[DFT-PBEsol] cubic AlCs₃F₆, +1% [110] uniaxial strain, lateral dimensions fixed (remark: without LO-TO splitting): highest optical phonon frequency at Γ = 549 cm^-1
[DFT (LDA)] ordered AgGa₀.₅In₀.₅Te₂ (space group I-4): cell volume per atom = 30.1 Å³/atom
[GLLB-SC] SnSi4Ge5 (space group I-4), +2% uniaxial strain along [100]: CBM effective mass = 0.28 mₑ
[WC] VO₂(R): magnetic moment per atom = 0.33 μ_B/atom
[DFT-PBE] SnHfS₂Se₂, isolated sheet, uniaxial ΔL/L0 = -1% along the in-plane direction orthogonal to a shortest lattice vector (remark: doubtful): work function Φ = 6.16 eV
[DFT-PBEsol] ordered Sn₀.₁₂₅Ge₀.₈₇₅ (space group Amm2), +1% uniaxial deformation along [100]: length of lattice vector a = 4.140 Å, unit cell dimension b = 8.188 Å, lattice constant c = 11.56 Å, ρ = 5.313 g/cc, mean nearest-neighbour distance = 2.487 Å, shortest bond length from Sn to its first coordination sphere = 2.580 Å
[DFT-PBEsol] ordered Zr₀.₅Ti₀.₅Si (space group Pmn2₁), -3% [001] uniaxial strain, lateral dimensions fixed: mean nearest-neighbour distance = 2.499 Å, shortest bond length from Zr to its first coordination sphere = 2.627 Å, maximum first-shell bond length around zirconium = 2.881 Å
[RPBE] ordered Zr₀.₂₅Ti₁.₇₅N (space group Amm2): near-Fermi-level density of states (DOS, window half-width ≈ 0.4 eV) = 0.546 states/eV per atom
[LDA+U] Ti₂LaKO₆ (space group Fm-3m): Poisson's ratio (Voigt–Reuss–Hill average) = 0.257, polycrystalline longitudinal elastic wave velocity vl = 8.295 km s⁻¹, polycrystalline shear wave velocity = 4.747 km s⁻¹, Debye characteristic temperature from elastic data = 696.4 K
[DFT-PBE] Sr2CuWO6 (space group I4/m): cell volume per atom = 12.9 Å³/atom; vs observed: volume = 12.32 Å³/atom (diffraction)
[PET-MAD-S 1.6 (machine-learned potential)] B₄Al₂P₅As (space group Pmm2): bulk modulus B = 121 GPa
[Stillinger-Weber (force field)] ordered HgSe₀.₇₅Te₀.₂₅ (space group P3m1): bulk modulus B = 48 GPa
[PBE+U] Ba2Sr2V3O10 (space group Fmm2): cell volume per atom = 13.4 Å³/atom
[MACE-MPA-0 (machine-learned potential)] ordered GaP₀.₂As₀.₈ (space group I-4): polycrystalline shear modulus in the Voigt-Reuss-Hill approximation = 37.49 GPa, modulus of elasticity (Hill average) = 95.43 GPa, elastic stiffness constant C11 = 111.3 GPa, elastic stiffness constant C12 = 44.71 GPa, elastic stiffness constant C13 = 53.27 GPa, elastic stiffness constant C33 = 105.0 GPa
[DFT-PBEsol] Co₂IrTi (space group P4/mmm), -1% biaxial strain parallel to (110): near-Fermi-level density of states (DOS, window half-width ≈ 0.2 eV) = 1.028 states/eV per atom, ⟨vF⟩ = 3.205 10⁵ m/s, strain-induced change in total energy = 4.482 meV per atom, mean biaxial stress (tension positive) = -5.624 GPa
[DFT-r2SCAN] ZnK₆Se₄ (space group P6₃mc), pressure: 1 GPa: relative volume change = -4.147 %